{"formula": "cubic Hf6Ni16Sn6Ge", "sg": "Fm-3m", "xc": "PBE", "highest spin magnetic moment among all atomic sites [Bohr magnetons]": 0.000}
{"formula": "rhombohedral Si2CGe", "sg": "R3m", "xc": "PBEsol", "heat of formation [eV atom⁻¹]": 0.39}
{"formula": "tetragonal LuNi2B2C", "sg": "I4/mmm", "case": "at 6 GPa", "xc": "r2SCAN", "average volume per atom [Å³/atom]": 10.1}
{"formula": "monoclinic Rb6ClBr5", "sg": "C2/m", "case": "biaxially strained by -0.5% in the (100) plane", "xc": "MACE-MPA-0 (machine-learned potential)", "strain energy per atom [meV/atom]": 0.191, "average of the two in-plane principal stresses (tension taken as positive) [GPa]": -0.172}
{"formula": "WTe2", "case": "sheet", "xc": "PBEsol", "calculated smallest direct gap [eV]": 1.202}
{"formula": "tetragonal MoGeSi", "sg": "I4mm", "case": "biaxially strained by +1% in the (001) plane", "xc": "PBE", "strain energy per atom [meV/atom]": 3.470, "average of the two in-plane principal stresses (tension taken as positive) [GPa]": 3.986}
{"formula": "ZrNb3Al2C2", "sg": "P3m1", "case": "at 1.5 GPa", "xc": "r2SCAN", "average DOS within approximately ±0.2 eV of the Fermi level [states/eV per atom]": 0.368}
{"formula": "RbNiCl3", "sg": "P63/mmc", "xc": "WC", "calculated VBM–CBM gap [eV]": 0.90}
{"formula": "tetragonal InLaNb2O7", "sg": "I-4m2", "xc": "PBEsol", "remark": "doubtful: the gap is so narrow that the bands may be inverted", "CBM effective mass [m₀]": 0.50}
{"formula": "bcc Co", "xc": "PBE", "average DOS within approximately ±0.2 eV of the Fermi level [states/eV per atom]": 1.497, "mean magnitude of the group velocity on the Fermi surface [10⁵ m/s]": 3.219, "spin polarization near E_F [%]": -80.69, "highest spin magnetic moment among all atomic sites [Bohr magnetons]": 1.852, "expt.": "Co (Im-3m): ordered moment 1.7 μB (film, for Co)"}
{"formula": "Cs2AgBiBr6", "sg": "Fm-3m", "case": "-2.25% uniaxial strain along [111]", "xc": "PBEsol", "relative permittivity ε_r (electronic contribution, averaged over directions)": 5.505, "directionally averaged long-wavelength refractive index": 2.346, "optical birefringence (extraordinary minus ordinary)": -0.007}
{"formula": "orthorhombic Ba2SrTi3O9", "sg": "Cmmm", "case": "+1.2% [100] uniaxial strain", "xc": "PBEsol", "strain energy per atom [meV/atom]": 1.468, "uniaxial stress (+ tensile, − compressive) [GPa]": 3.408}
{"formula": "orthorhombic Pt3PdSi2", "sg": "Amm2", "case": "biaxially strained by -1% in the (010) plane", "xc": "PBEsol", "distance from Pd to its farthest first-shell neighbor [Å]": 2.856, "strain perpendicular to the (010) plane [%]": 1.433}
{"formula": "CoCu", "sg": "Pmm2", "xc": "PBE", "calculated VBM–CBM gap [eV]": 0.00}
{"formula": "trigonal WMoS3Se", "sg": "P3m1", "case": "+2% equibiaxial strain in (0001), other strain components zero", "xc": "rev-vdW-DF2", "direction-averaged hole mass m_h (harmonic mean) [m₀]": 0.650}
{"formula": "IrRh2", "sg": "P-3m1", "case": "-1.6% biaxial strain in the (0001) plane", "xc": "PET-MAD-S 1.6 (machine-learned potential)", "average volume per atom [Å³/atom]": 13.6}
{"formula": "trigonal In8Te2Se3S3", "sg": "P3m1", "xc": "LDA", "remark": "doubtful: the gap is so narrow that the bands may be crossed or inverted", "calculated smallest direct gap [eV]": 0.118}
{"formula": "monoclinic Hg4SSe2Te", "sg": "Cm", "xc": "PET-OMAD-S (machine-learned potential)", "K_0 [GPa]": 48}
{"formula": "orthorhombic GeSiO4", "sg": "Cmmm", "case": "+2% [100] uniaxial strain", "xc": "LDA", "average volume per atom [Å³/atom]": 8.5}
{"formula": "tetragonal CaTiO3 perovskite", "xc": "PBE", "unit-cell edge length a [Å]": 5.409, "lattice constant c [Å]": 7.829, "crystallographic density D_x [g/cm³]": 3.942, "average nearest-neighbor distance [Å]": 2.057, "distance from titanium to the closest atom in its first coordination shell [Å]": 1.957, "distance from Ti to its farthest first-shell neighbor [Å]": 1.965, "expt.": "a = 5.498, c = 7.783 Å (tetragonal, high-temperature phase, between 1498 and 1634 K); CaTiO3 (perovskite, Pnma): density 3.98 g/cm³"}
{"formula": "orthorhombic Sc2NbO5", "sg": "Cmc2_1", "xc": "PBE", "heat of formation [eV atom⁻¹]": -3.19}
{"formula": "Sn2SSe", "case": "freestanding sheet", "xc": "PBEsol", "calculated smallest direct gap [eV]": 0.835}
{"formula": "In2Ga2N3As", "sg": "Pm", "xc": "PBE", "G_H [GPa]": 49.61, "polycrystalline Young's modulus (Hill) [GPa]": 128.6, "VRH Poisson's ratio": 0.296, "Vickers hardness predicted by an empirical model [GPa]": 7.492, "aggregate compressional wave velocity V_P [km s⁻¹]": 5.288, "v_t (polycrystal) [km s⁻¹]": 2.849}
{"formula": "trigonal ScGa3O6", "sg": "P-3m1", "case": "fixed ScIn3O6 cell", "xc": "PBEsol", "calculated smallest direct gap [eV]": 0.991}
{"formula": "SnBi2S6", "sg": "R3", "case": "+2% biaxial strain in the (0001) plane", "xc": "PBE+D3(BJ)", "unit-cell edge length a [Å]": 6.562, "lattice constant c [Å]": 18.79, "crystallographic density D_x [g/cm³]": 5.183, "average nearest-neighbor distance [Å]": 2.625, "distance from sulfur to the closest atom in its first coordination shell [Å]": 2.548, "distance from S to its farthest first-shell neighbor [Å]": 2.825}
{"formula": "tetragonal Ag", "sg": "I4/mmm", "xc": "LDA", "remark": "doubtful: the cell is unstable against strain in DFT", "c11 [GPa]": 122.1, "c12 [GPa]": 145.9, "c13 [GPa]": 128.9, "c33 [GPa]": 164.2, "c44 [GPa]": 63.18}
{"formula": "ScGa2BN4", "sg": "Pm", "xc": "PBE", "average volume per atom [Å³/atom]": 10.7}
{"formula": "CsCl-type LaZn", "sg": "Pm-3m", "xc": "PBE", "c44 [GPa]": 34.85, "direction-averaged Drude plasma frequency [eV]": 4.666, "(ρλ)_avg over directions [10⁻¹⁶ Ω m²]": 11.70, "VRH Poisson's ratio": 0.271, "aggregate compressional wave velocity V_P [km s⁻¹]": 3.574, "v_t (polycrystal) [km s⁻¹]": 2.004}
{"formula": "monoclinic HfZrO4", "sg": "P2_1/c", "xc": "SevenNet-l3i5+D3(BJ) (machine-learned potential)", "average volume per atom [Å³/atom]": 12.9}
{"formula": "AlB3As4", "sg": "Imm2", "xc": "r2SCAN+D3(BJ)", "average DOS within approximately ±0.4 eV of the Fermi level [states/eV per atom]": 0.139}
{"formula": "trigonal Cd2Sn2S3Te", "sg": "P3m1", "xc": "optB88-vdW", "average volume per atom [Å³/atom]": 30.9}
{"formula": "GdB6", "sg": "Pm-3m", "xc": "PBE", "highest spin magnetic moment among all atomic sites [Bohr magnetons]": 6.602, "expt.": "ordered moment 6.9 μB (for Gd, neutron diffraction)"}